{"compound": "Y2ScGaN4", "space_group": "C2/m, no. 12", "system": "neutral Y vacancy, 32-atom cell, μi = μi(pure element)", "method": "r2SCAN+D3(BJ)", "remark": "doubtful: it includes the strain energy of another functional's geometry", "E_form [eV]": 8.6}
{"compound": "zinc cyanamide", "space_group": "I-42d, no. 122", "method": "PET-OMAD-S+D3(BJ) (machine-learned potential)", "cell volume per atom [Å3/atom]": 13, "lab value": "volume 13.16 Å³/atom (293 K, diffraction)"}
{"compound": "Na3Ba3AsSb2", "space_group": "P-62m, no. 189", "system": "(10-10) slab, 14.4 Å thick", "method": "HSE06", "surface energy per unit area [J/m²]": 0.6}
{"compound": "IrCuO4", "space_group": "I41md", "system": "neutral Cu-on-Ir antisite, 24-atom cell, from the pure elements", "method": "MACE-MPA-0 (machine-learned potential)", "E_form [eV]": 2.4}
{"compound": "CaMg2AsSb", "space_group": "P3m1", "system": "neutral Mg interstitial, 45-atom cell, from the pure elements", "method": "r2SCAN", "E_form [eV]": 2.2}
{"compound": "Sc2Ni3Sn2", "space_group": "R3m", "system": "neutral Sc vacancy (13-fold site), 28-atom cell, from the pure elements", "method": "r2SCAN", "E_form [eV]": 3.4}
{"compound": "Heusler FeCo2In", "method": "PBEsol+DMFT", "maximum PM-phase persistent d-shell moment [μB]": 2.677, "largest instantaneous d-shell magnetic moment [μB]": 2.853}
{"compound": "FePtTe4", "space_group": "P2/m", "method": "PBEsol", "cell volume per atom [Å3/atom]": 23}
{"compound": "Ti4CoIr3Ge4", "space_group": "Pm, no. 6", "method": "PET-OMat-S (machine-learned potential)", "formation energy [eV/atom]": -0.7}
{"compound": "Hf2ZrPt3Al3", "space_group": "Amm2, no. 38", "method": "r2SCAN", "mass density [g/cm^3]": 11.79, "mean interatomic distance between zirconium and its 11 nearest neighbouring atoms [Å]": 2.991}
{"compound": "YBO2Se", "space_group": "Cmc21", "system": "(100) surface, 8.4 Å film", "method": "LDA", "valence band maximum below the vacuum level [eV]": 5.3}
{"compound": "GaAlGe", "space_group": "F-43m, no. 216", "system": "(110) slab, 11.0 Å thick", "method": "r2SCAN", "surface energy per unit area [J/m²]": 0.7}
{"compound": "Hf4Ti2Al3C3", "space_group": "C2/c, no. 15", "system": "substitutional B on the C site (site 2 of 2), site fraction 1/6", "method": "r2SCAN", "density of states within about 0.4 eV of the Fermi energy [states/eV per atom]": 0.373}
{"compound": "Cs2K2Na4TeSe3", "space_group": "Pm, no. 6", "method": "r2SCAN", "cell volume per atom [Å3/atom]": 33}
{"compound": "CsRb2Au3As2", "space_group": "R-3m, no. 166", "method": "PET-OMat-S (machine-learned potential)", "cell volume per atom [Å3/atom]": 33}
{"compound": "Y2Pd5PtSi", "space_group": "Cm, no. 8", "method": "r2SCAN", "mean nearest-neighbour distance of Pt [Å]": 2.351, "mean nearest-neighbour distance of Pd [Å]": 2.381}
{"compound": "Pt17AuAg9", "space_group": "I4mm, no. 107", "method": "HISS", "density of states within about 0.4 eV of the Fermi energy [states/eV per atom]": 0.572}
{"compound": "Mn5ZnGa2", "space_group": "I4/mmm, no. 139", "method": "PBEsol", "remark": "doubtful", "elastic stiffness c13 [GPa]": 120.1, "elastic stiffness c33 [GPa]": 203.8, "elastic stiffness c44 [GPa]": 117.7, "highest spin magnetic moment among all atomic sites [μB]": 2.736, "Poisson's ratio from the Hill-averaged bulk and shear moduli": 0.265, "longitudinal sound speed in the polycrystalline material [km s⁻¹]": 5.681}
{"compound": "Y4ScSe4", "space_group": "I4/m, no. 87", "system": "(110) slab, 18.5 Å thick", "method": "HSE06", "density of states within about 0.2 eV of the Fermi energy [states/eV per atom]": 0.610}
{"compound": "YNbN2", "space_group": "P63/mmc, no. 194", "method": "PBEsol", "calculated band gap [eV]": 0.0}
{"compound": "Ag2CdGeSe3Te", "space_group": "Cm, no. 8", "system": "substitutional Ga on the Ge site, site fraction 1/4", "method": "r2SCAN", "cell length a [Å]": 8.596, "b [Å]": 8.306, "c lattice constant [Å]": 7.497, "average nearest-neighbor distance at the 4-coordinate dopant site [Å]": 2.467, "relative variation of the volume per atom [%]": -0.337}
{"compound": "ZnCd2In3P3Se3", "space_group": "Cm, no. 8", "method": "PET-MAD-S 1.6 (machine-learned potential)", "transverse elastic wave velocity in the polycrystal [km s⁻¹]": 2.188, "Debye temperature from elastic wave velocities [K]": 245.6}
{"compound": "PdAsO4", "space_group": "I41md, no. 109", "method": "SevenNet-0 (machine-learned potential)", "lowest optical-branch frequency at the BZ center (negative for an imaginary mode) [1/cm]": 90.36}
{"compound": "ZrTi2N4", "space_group": "Cmcm, no. 63", "system": "substitutional Ga on the Ti site, site fraction 1/12", "method": "PBEsol", "ΔE_sub [eV]": 4.8}
{"compound": "NiAg2Cu5", "space_group": "Pmmm, no. 47", "system": "neutral Ni vacancy, 32-atom cell, μi = μi(pure element)", "method": "HSE06", "remark": "doubtful: it includes the strain energy of another functional's geometry", "E_form [eV]": 0.9}
{"compound": "Hf3O", "space_group": "R-3c, no. 167", "method": "PBEsol", "cell volume per atom [Å3/atom]": 17}
{"compound": "YNi6Ge6", "space_group": "P6/mmm, no. 191", "system": "(10-11) slab, 7.7 Å thick", "method": "r2SCAN", "work function φ [eV]": 4.7}
{"compound": "Rb3K5Pd4S4Se4", "space_group": "P1, no. 1", "method": "MACE-MPA-0+D3(BJ) (machine-learned potential)", "formation energy [eV/atom]": -1.0}
{"compound": "Zr3AlC2 MAX phase", "system": "substitutional Au on the Zr site (6-fold site), site fraction 1/24", "method": "LDA", "density of states within about 0.4 eV of the Fermi energy [states/eV per atom]": 0.372}
{"compound": "MgAuF5", "space_group": "P-1, no. 2", "system": "neutral antisite Au on the Mg sublattice, supercell of 28 atoms", "method": "r2SCAN", "average nearest-neighbor outward relaxation at the defect site [Å]": 0.208, "maximum atomic displacement in the host lattice [Å]": 0.436}
{"compound": "Zr4CuAs", "space_group": "P4/mcc, no. 124", "system": "substitutional Li on the Cu site, site fraction 1/4", "method": "GAM", "density of states within about 0.4 eV of the Fermi energy [states/eV per atom]": 0.933}
{"compound": "MgHgSe2", "space_group": "Cm, no. 8", "method": "sX-LDA", "calculated band gap [eV]": 1.3}